DFT results

Within DFT-r2SCAN, Pd6MnTa in P4/mmm, No. 123 is found to have a longitudinal wave velocity of the polycrystalline aggregate of 5.012 km/s, a speed of sound (shear waves, polycrystal) of 2.683 km/s and a Debye temperature from elastic wave velocities of 361.2 K.
Within DFT-PBEsol, rock salt TlCl (ε_biax = +1% in the (110) plane) is found to have a softest optical mode frequency at q = 0 (negative if unstable) of 68.06 cm⁻¹, a ⟨ε∞⟩ of 4.611 and a mean long-wavelength refractive index of 2.147. When unstrained TlCl (Pm-3m) is measured, the electronic permittivity is 5.19 and the refractive index is 2.193 (single crystal).
Within HLE17, Cd2BeMgTe4 in P3m1, No. 156 (in the MgBeZn2Te4 lattice) is found to have an effective mass of electrons of 0.21 m0.
Within DD-RSH-CAM, CuFeC5N6O in I4mm, No. 107 is found to have a net magnetization of 0.07 μB per atom.
Within GLLB-SC, rutile (TiO2) is found to have a theoretical direct band gap of 3.816 eV. Experimentally, TiO2 (P42/mnm) has a smallest direct gap of 3.2 eV (rutile).
Within N12, PdTeO3 in P21/m (-1% biaxial strain in the (001) plane) is found to have a threshold energy for strong absorption (10 per micrometer) of 1.689 eV, a R(589 nm) of 25.86 %, an index of refraction at 589 nm of 2.825, an absorption index k at 589 nm of 0.782, an index of refraction at 193 nm of 1.812 and an absorption index k at 193 nm of 1.472.
SnNi8Gd2Ge in Immm, No. 71 was studied in DFT-PBEsol, where its ρ equals 9.471 g/cc, its average nearest-neighbor distance equals 2.473 angstrom, its lattice constant a equals 4.976 angstrom, its b lattice parameter equals 8.065 angstrom, its c-axis lattice parameter equals 8.523 angstrom and its ⟨d⟩ from the Sn site to its 8 NNs equals 2.538 angstrom.
Within HSE12s, Nb5Se4 in I4/m is found to have a density of states N(E) averaged over approximately EF ± 0.2 eV of 0.404 states/eV per atom.
Within MVS, Ni7Mo in P-6m2, No. 187 (ε_biax = +0.5% in the (0001) plane) is found to have a density of states N(E) averaged over approximately EF ± 0.2 eV of 1.082 states/eV per atom.
Within OFR2, Ge7C in Pmm2 is found to have a density of states N(E) averaged over approximately EF ± 0.2 eV of 0.059 states/eV per atom.
Within Stillinger-Weber (force field), Hg5S2Te3 in I-4m2 (+1.12% shear strain between [001] and [110]) is found to have a strain energy Es of 0.247 meV atom⁻¹ and a shear stress of 0.234 GPa.
Within PBEsol+DMFT, CuCoY4S2 in Amm2, No. 38 (ε_biax = -3% in the (001) plane) is found to have a highest long-lived on-site d-electron moment in the paramagnetic (PM) phase of 0.319 μ_B, a highest instantaneous on-site magnetic moment of the d electrons of 1.455 μ_B and a mass enhancement m*/m of 1.178.
SrPdSb2O6 in R3 was studied in vdW-DF2 (remark: without LO-TO splitting), where its highest phonon wavenumber at q = 0 (without LO–TO splitting) equals 587 cm⁻¹.
GaRhLi2 in F-43m, No. 216 ((001) biaxial strain, ε∥ = +2.4%, ε⊥ = 0) was studied in N12, where its softest optical mode frequency at q = 0 (negative if unstable) equals 177.3 cm⁻¹.
RuP in Pnma, No. 62 was studied in RPA@r2SCAN, where its formation energy from the elements equals -0.54 eV/atom.
Within HSE12s, MnCa2Se3 in Cmcm, No. 63 (spin-restricted) (remark: doubtful: it includes the strain energy of another functional's geometry) is found to have an energy relative to the FM-initialized state of 5159 meV per Mn atom.
Within PBEsol+SOC, Ir3Co in I4/mmm is found to have a density of states N(E) averaged over approximately EF ± 0.2 eV of 1.223 states/eV per atom, a maximum local spin moment of 0.814 μ_B and a maximum absolute local orbital moment of 0.011 μ_B.
CSe2 in P42/mnm (at 0.5 GPa, started as P42/mnm) was studied in rVV10, where its V/N equals 28.0 Å³ per atom.
Within WC, Ni2V2Si3Ge in P4mm is found to have a density of states N(E) averaged over approximately EF ± 0.2 eV of 0.683 states/eV per atom.
Within DFT-HSE06, Hf5Al in P-62m (on the lattice of Ti5Al) is found to have a theoretical band-gap energy of 0.00 eV.
Ca2PdH4 in I4/mmm was studied in DFT-r2SCAN, where its bulk modulus B0 equals 50 GPa.
RhMnAsO in Pmmn, No. 59 (90° spiral magnetic order) was studied in DFT (LDA) (remark: doubtful), where its relative total energy (ferromagnetic start = 0) equals -51.46 meV per Mn atom.
ScPt2Ag in P4/mmm was studied in WC, where its formation energy from the elements equals -0.85 eV/atom.
Ni7Co3 in Amm2, No. 38 (uniaxial strain ∥ [100]: +2%, transverse dimensions constant) was studied in DFT-PBEsol, where its density of states N(E) averaged over approximately EF ± 0.2 eV equals 1.304 states/eV per atom, its spin polarisation near the Fermi level equals -76.11 %, its maximum local spin moment equals 1.713 μ_B, its strain energy Es equals 3.802 meV atom⁻¹ and its uniaxial stress σ (positive in tension) equals 6.122 GPa.
Pt2NbSe6 in C2/m, No. 12 was studied in HSE06+D3(BJ) (remark: doubtful: it includes the strain energy of another functional's geometry), where its formation energy from the elements equals -0.48 eV/atom.
beta′-MoO3 in P21/c (at 4.5 GPa) was studied in DFT-PBEsol, where its theoretical direct band gap equals 1.849 eV. When MoO3 (orthorhombic alpha-MoO3, Pnma) is measured, the smallest direct gap is 3.2 eV (nanostructure, diffuse reflectance spectroscopy).
GaIn5P4Sb2 in Cm, No. 8 (ε_biax = -0.8% in the (001) plane) was studied in DFT-PBEsol, where its strain energy Es equals 1.096 meV atom⁻¹ and its mean biaxial stress (tension positive) equals -0.792 GPa.
Within optB88-vdW, ZnCa in Cmcm, No. 63 is found to have a formation energy from the elements of -0.30 eV/atom.
Within DFT (LDA), Ag4Cl2IBr in I-4, No. 82 is found to have a formation energy from the elements of -0.44 eV/atom.
Within MACE-MPA-0 (machine-learned potential), HfSiGe2O8 in C2/m (C2/m order with 33% unlike pairs) is found to have a formation energy from the elements of -2.43 eV/atom.
Within rVV10, rhombohedral Bi2Te3 in R-3m (+0.8% uniaxial strain along [0001]) (remark: doubtful: the gap is so narrow that the bands may be inverted) is found to have an effective mass of electrons of 0.08 m0. In the lab, unstrained Bi2Te3 (tetradymite, R-3m) shows an electron mass of 0.58 m_e (density-of-states).
Within DFT (LDA), BiIn2Au2 in P3m1, No. 156 is found to have a density of states N(E) averaged over approximately EF ± 0.2 eV of 0.421 states/eV per atom.